Mg2Mn(PO4)2 (P21/c): theory against experiment

Volume: calculated: PBE+U 13.15 Å³/atom; r2SCAN+U 12.68 Å³/atom | expt.: 12.46 Å³/atom (diffraction)